r²SCAN gives WMoIrRu [Pmmm] a formation energy from the elements of -0.1 eV per atom.
LDA predicts that AgY2 [P4/mmm] has a density of states within about 0.2 eV of the Fermi energy of 0.963 states/eV per atom.
LDA gives the La-Y-In-Al compound LaYInAl [F$\bar{4}$3m, No. 216] (lattice parameters set to LaYInZn values) a density of states within about 0.2 eV of the Fermi energy of 0.448 states/eV per atom and an average v$_F$ of 4.454 10⁵ m/s.
HSE06+BSE predicts that the tin hafnium oxide SnHfO$_3$ [P2$_1$/m, No. 11] (lattice parameters set to PbHfO$_3$ values) has an E$_b$ (lowest direct exciton) of 0.449 eV, an optical gap (lowest bright exciton) of 2.708 eV and an index of refraction at 589 nm (excitons included) of 2.713.
MACE-MPA-0 (machine-learned potential) predicts that the calcium scandium oxide Ca$_2$ScO$_3$ [Immm, No. 71] has a lowest optical-branch frequency at the BZ center (negative for an imaginary mode) of 123.2 cm⁻¹.
Measurements on SiS2 (I-42d) find a volume of 21.34 Å³/atom (diffraction). AM05 gives HP3-silicon(IV) sulfide a mean atomic volume of 22 Å3/atom.
PBEsol gives ScAgSiSn [Pmmm] a formation energy from the elements of -0.4 eV per atom.
r²SCAN predicts that Al1 B1 N2 [Pmc2$_1$, No. 26] has a unit-cell edge length a of 2.825 Å, a lattice parameter b of 5.003 Å, a lattice parameter c of 4.554 Å, a volumetric mass density of 3.395 g/cc and a mean nearest-neighbor separation of 1.659 Å.
revTPSS predicts that RbKZn2Sb2 [P-3m1] has a calculated lowest direct bandgap of 0.726 eV.
MACE-MPA-0 (machine-learned potential) predicts that the La-Co-Al compound LaCoAl$_5$ [P4/mmm, No. 123] (under an applied pressure of 4.5 GPa) (remark: without LO-TO splitting) has a highest optical phonon frequency at Γ of 388 cm⁻¹.
HSEsol+SOC predicts that BaAsF [Cmcm] (-1% biaxial strain in the (001) plane) (remark: doubtful) has a density of states within about 0.2 eV of the Fermi energy of 0.150 states/eV per atom.
r2SCAN+SOC predicts that PbZn3STe3 [R3m] has a calculated bandgap of 0.0 eV.
r²SCAN predicts that the lead scandium tin oxide PbSc$_2$SnO$_6$ [R3, No. 146] has a mean atomic volume of 13 Å3/atom.
When unstrained BaO (NaCl type, Fm-3m) is measured, the smallest direct gap is 3.98 eV (single crystal, 2 K, direct gap at X point). B3PW91 gives NiAs-type BaO [P63/mmc] (-2% biaxial strain in the (10-10) plane) a calculated lowest direct bandgap of 4.160 eV.
PBEsol gives Hf2TiSiC4 [P3m1] (at 4 GPa) a calculated bandgap of 0.7 eV.
PET-OMAD-S (machine-learned potential) predicts that Bi1 Lu1 O2 S1 [P3m1, No. 156] has a second-order elastic constant C$_{44}$ of 59.62 GPa, a VRH Poisson's ratio of 0.255, a longitudinal wave velocity of the polycrystalline aggregate of 4.471 km/s, a transverse elastic wave velocity in the polycrystal of 2.562 km/s and a θ$_D$ from the mean sound velocity of 332.0 K.
PBEsol gives Ge1 In2 Mg1 O6 [R$\bar{3}$, No. 148] a polarization-averaged long-wavelength refractive index of 2.117.
r²SCAN gives the tin platinum sulfide SnPtS$_4$ [Imma, No. 74] (remark: without LO-TO splitting) a highest optical phonon frequency at Γ of 345 cm⁻¹.
GLLB-SC predicts that Ge1 Mg1 Te2 [R$\bar{3}$m, No. 166] has a calculated lowest direct bandgap of 1.788 eV.
PBEsol gives the scandium aluminum nitride ScAlN$_2$ [R3m, No. 160] (ε_[0001] = +2%, uniaxial) a lowest optical-branch frequency at the BZ center (negative for an imaginary mode) of 157.9 cm⁻¹, a lattice thermal conductivity (κ$_{xx}$ + κ$_{yy}$ + κ$_{zz}$)/3 at room temperature of 75.06 W/mK, a lattice thermal conductivity perpendicular to the c axis at room temperature of 89.29 W/mK, a κ$_L$ along the c axis at room temperature of 46.60 W/mK and a Tr(κ$_L$)/3 at room temperature with zero isotopic mass variance of 75.11 W/mK.
When unstrained MnPt3 (Cu3Au type, Pm-3m) is measured, the ordered moment is 3.64 μB (for Mn). PBEsol+SOC gives Cu3Au-type MnPt$_3$ ((110) plane strained biaxially by +0.8%) a density of states within about 0.2 eV of the Fermi energy of 0.865 states/eV per atom, a largest local magnetic moment (spin contribution) of 3.716 Bohr magnetons and a largest single-atom μ$_{orb}$ (magnitude) of 0.017 Bohr magnetons.
r2SCAN+D3(BJ) predicts that KHBr2 [I4/mcm] has a mean atomic volume of 27 Å3/atom.
In experiments on unstrained TiO2 (rutile, P42/mnm), the highest zone-centre phonon is 24.78 THz (B2g mode, Raman scattering). r2SCAN+D3(BJ)-ATM predicts that brookite titanium(IV) oxide [Pbca, No. 61] (ε_[001] = -0.8%, uniaxial) (remark: without LO-TO splitting) has a highest optical phonon frequency at Γ of 872 cm⁻¹.
r²SCAN gives the Y-Ag-Al compound YAg$_2$Al [P6$_3$/mmc, No. 194] (lattice parameters set to YPd$_2$Al values) a density of states within about 0.2 eV of the Fermi energy of 0.552 states/eV per atom.